Crystal	Space group	System	Method	Remark	Result	lab value
FeInO3	R-3	-	GGA-PBEsol	-	hole effective mass (harmonic mean over directions) 1.782 m₀; maximum local spin moment 3.952 Bohr magnetons	-
beta-AlLi	Fd-3m	(111) in-plane biaxial strain of +2%	GGA-PBEsol	without LO-TO splitting	highest phonon wavenumber at q = 0 (without LO–TO splitting) 377 cm-1	-
ordered GaTe0.25Se0.5S0.25	P3m1	-	PBE+D3(BJ)	-	enthalpy of formation -0.50 eV atom⁻¹	-
AlF3	Pm-3m	(001) in-plane biaxial strain of -3%	GGA-PBEsol	-	calculated bandgap 7.82 eV	unstrained AlF3 (R-3c): band gap = 11.0 eV (approximate value)
HfO9Pb3Ti2	Cmmm	under an applied pressure of 6 GPa	CHGNet 0.3.0 (machine-learned potential)	-	mean atomic volume 12.8 Å³/atom	-
In4PAs3	R3m	-	GGA-PBEsol	-	elastic stiffness constant C44 24.35 GPa; Poisson's ratio from the Hill-averaged bulk and shear moduli 0.294; Vickers hardness (empirical model) 4.180 GPa; aggregate compressional wave velocity VP 4.196 km s⁻¹; vt (polycrystal) 2.265 km s⁻¹; Debye temperature derived from elastic moduli 249.4 K	-
C5PbSi5Sn	Cm	-	GGA-PBE	-	density of states within about 0.4 eV of the Fermi energy 0.174 states/eV per atom	-
Hf2O6PbSr	P4/mmm	-	GGA-PBEsol	-	enthalpy of formation -2.95 eV atom⁻¹	-
CoGd4Pb8	Pmm2	-	PBE+U	-	cell parameter a 4.618 angstrom; b-axis lattice constant 4.622 angstrom; cell length c 17.09 angstrom	-
Cd7NiO8	Cm	-	PBE+U	-	net magnetic moment μ 0.13 μB/atom	-
AgAu4Al	P-6m2	on the lattice of AgAu4In	GGA-PBE	-	density of states within about 0.2 eV of the Fermi energy 0.315 states/eV per atom	-
quartz-type GeO2	-	-	GGA-PBE	-	electron effective mass 0.42 m₀	-
dolomite-type B2MgO6Sn	-	-	GGA-PBE	-	lowest optical-branch frequency at the BZ center (negative for an imaginary mode) 207.8 cm-1; direction-averaged optical dielectric constant 3.382; directionally averaged long-wavelength refractive index 1.839; signed birefringence (nε − nω) -0.157	-
AlLa2LuO6	C2/m	[001] axis strained uniaxially by -1.6%	r²SCAN	-	calculated minimum vertical band gap 4.447 eV	-
HfNb2O8V	Cmmm	-	optB86b-vdW	doubtful: it includes the strain energy of another functional's geometry	enthalpy of formation -2.89 eV atom⁻¹	-
Pb2ZrHfO6	P4mm	-	HSEsol	-	calculated bandgap 3.15 eV	-
In3P2Sb	P3m1	-	GGA-PBE	-	mean atomic volume 29.9 Å³/atom	-
AlIn2P2Sb	Imm2	(001) in-plane biaxial strain of -1%	PBE0	-	calculated minimum vertical band gap 1.780 eV	-
AgGaS2	Pmn21	-	GGA-PBEsol	-	density of states within about 0.2 eV of the Fermi energy 0.028 states/eV per atom	-
delafossite CuScO2	R-3m	-	RPBE	-	mean atomic volume 13.5 Å³/atom	volume = 12.75 Å³/atom (diffraction)
L12 LaSn3	Pm-3m	-	PBE+D3	-	Hill shear modulus 27.83 GPa; E_VRH 71.92 GPa; elastic stiffness constant C11 83.26 GPa; elastic stiffness constant C12 44.90 GPa; elastic stiffness constant C44 35.71 GPa; Poisson's ratio from the Hill-averaged bulk and shear moduli 0.292	Young's modulus = 64 GPa (nanoindentation), C11 = 70.5 GPa (295 K, inelastic neutron scattering), C12 = 42 GPa (295 K, inelastic neutron scattering), C44 = 33.5 GPa (295 K, inelastic neutron scattering)
orthorhombic GeNi	-	-	GGA-PBEsol	-	mean atomic volume 13.1 Å³/atom	volume = 13.40 Å³/atom (diffraction)
Na3InF6	Fm-3m	at 5 GPa	MACE-MPA-0+D3(BJ) (machine-learned potential)	without LO-TO splitting	highest phonon wavenumber at q = 0 (without LO–TO splitting) 595 cm-1	-
CaCrO6SrZr	Pmmm	-	GGA-PBEsol	-	calculated bandgap 0.00 eV	-
PtS4Se2Sn2	-	nanosheet	PET-MAD-S 1.6 (machine-learned potential)	-	lowest optical-branch frequency at the BZ center (negative for an imaginary mode) 55.30 cm-1	-
hcp Ir	-	-	r²SCAN	-	density of states within about 0.2 eV of the Fermi energy 1.090 states/eV per atom; average band velocity magnitude at EF 5.983 10⁵ m/s	-
CNi6Si2	P-62m	-	PET-OMat-S (machine-learned potential)	without LO-TO splitting	highest phonon wavenumber at q = 0 (without LO–TO splitting) 511 cm-1	-
Zr3Si3N8	C2	at 8 GPa	r²SCAN	-	d_max from N to its first coordination shell 1.829 angstrom; volumetric strain -4.147 %	-
Bi2Ga2InP	I-4m2	in the InGa2PSb2 lattice	LDA	-	density of states within about 0.2 eV of the Fermi energy 0.107 states/eV per atom	-
S10SbTa3	P4mm	-	GGA-PBEsol	-	enthalpy of formation -0.29 eV atom⁻¹	-
ordered Al0.5In0.5ZrN2	Cmmm	-	r²SCAN	-	density of states within about 0.2 eV of the Fermi energy 0.247 states/eV per atom	-
Fe13Sn3	Pm-3m	-	SevenNet-0 (machine-learned potential)	without LO-TO splitting	highest phonon wavenumber at q = 0 (without LO–TO splitting) 246 cm-1	-